[r²SCAN+rVV10] triclinic C6H10INO2 (P-1): ratio of bulk to shear moduli (K/G) = 1.93, v_l = 3.08 km/s, speed of sound (transverse waves) = 1.71 km/s, average sound velocity = 1.90 km/s, Debye characteristic temperature = 264 K, minimum lattice contribution to the thermal conductivity = 0.79 W/m·K
[r²SCAN+rVV10] monoclinic C4H6Cl4N2Zr (P21/c): average volume per atom = 15.1 Å3/atom; vs observed: volume 16.46 Å³/atom (diffraction)